Computed values

[PBEsol] ordered SrZr₀.₅Ti₀.₅O₃ (No. 99): ΔEf = -3.30 eV atom⁻¹
[r2SCAN] CuO₈S₂Sc (No. 12): ΔEf = -1.90 eV atom⁻¹
[SevenNet-0 (machine-learned potential)] Co₃Fe₂Ni₄ (No. 12): ΔEf = -0.02 eV atom⁻¹
[MS-PBEl] Hf5Zn (P4/mmm): ΔEf = -0.05 eV atom⁻¹
[PBEsol] CdIn₂O₆Si (No. 146), R3 order with 38% unlike pairs: ΔEf = -1.79 eV atom⁻¹
[rev-vdW-DF2] Mo₃S₂Se₄Te₂Ti (No. 156): ΔEf = -0.69 eV atom⁻¹
[PBEsol] La2FeAlO6 (Fm-3m): ΔEf = -2.92 eV atom⁻¹
[r2SCAN] Cd3AsCl3 (Pm): ΔEf = -0.91 eV atom⁻¹
[PBEsol] O₂STb₂ (No. 139): ΔEf = -3.07 eV atom⁻¹; vs expt.: O2STb2 (P-3m1): formation enthalpy = -1763 kJ/mol (powder, average of compiled experimental values)
[MACE-MPA-0 (machine-learned potential)] Nb2Co3Al (Cmmm): ΔEf = -0.23 eV atom⁻¹
[HSE06] AuLaO₂ (No. 58): ΔEf = -2.14 eV atom⁻¹
[mBEEF] AlF₅Nb (No. 71) (remark: doubtful: it includes the strain energy of another functional's geometry): ΔEf = -2.86 eV atom⁻¹
[PBEsol] ordered In₀.₅Ga₀.₃₇₅Al₀.₁₂₅Sb (No. 115): ΔEf = -0.08 eV atom⁻¹
[PBEsol] Hf3TiBi2As2 (P-3m1), P-3m1 order with 0% unlike pairs: ΔEf = -0.67 eV atom⁻¹
[WC] Au4Ag2Li3 (C2/m) (remark: doubtful: it includes the strain energy of another functional's geometry): ΔEf = -0.35 eV atom⁻¹
[LDA] ordered Cs₀.₅K₀.₅PbAs (No. 156) (remark: doubtful: it includes the strain energy of another functional's geometry): ΔEf = -0.35 eV atom⁻¹
[TPSS] C₃OTi₄ (No. 65) (remark: doubtful: it includes the strain energy of another functional's geometry): ΔEf = -1.46 eV atom⁻¹
[r2SCAN] Pb2SnZnSe4 (Pm): ΔEf = -0.49 eV atom⁻¹
[SOGGA] BiNa₂O₆Ta (No. 146) (remark: doubtful: it includes the strain energy of another functional's geometry): ΔEf = -1.89 eV atom⁻¹
[PBEsol+D3(BJ)] Ag₄CaP₂ (No. 166) (remark: doubtful: it includes the strain energy of another functional's geometry): ΔEf = -0.25 eV atom⁻¹
[LDA] CaN₂Ti (No. 122): ΔEf = -1.66 eV atom⁻¹
[PBEsol] Au₂U (No. 63): ΔEf = 0.03 eV atom⁻¹
[PBEsol] Bi₂O₆PbSn (No. 146): ΔEf = -1.35 eV atom⁻¹
[OFR2] Ni₃Ru (No. 221): ΔEf = 0.16 eV atom⁻¹
[LDA] Ga₃O₂Y₆ (No. 139) (remark: doubtful: it includes the strain energy of another functional's geometry): ΔEf = -1.57 eV atom⁻¹
[MACE-MPA-0 (machine-learned potential)] CrMo₂N₄Nb (No. 156): ΔEf = -0.52 eV atom⁻¹
[MACE-MPA-0 (machine-learned potential)] LaB2C (R-3m): ΔEf = -0.52 eV atom⁻¹
[PET-OMat-S (machine-learned potential)] CrMn2Co (Fm-3m): ΔEf = -0.05 eV atom⁻¹
[LDA] CO₂ (No. 136), started as P41212 (remark: doubtful: it includes the strain energy of another functional's geometry): ΔEf = -1.41 eV atom⁻¹
[r2SCAN] AgC₂KN₂ (No. 166): ΔEf = -0.09 eV atom⁻¹; vs expt.: AgC2KN2 (P-31c): formation enthalpy = -0.0282 eV/atom (298.15 K)
[TM] Y2FeC2 (C2/m), spins ferromagnetic (remark: doubtful: it includes the strain energy of another functional's geometry): ΔEf = -0.33 eV atom⁻¹
[r2SCAN] B₄SrTa (No. 191): ΔEf = -0.43 eV atom⁻¹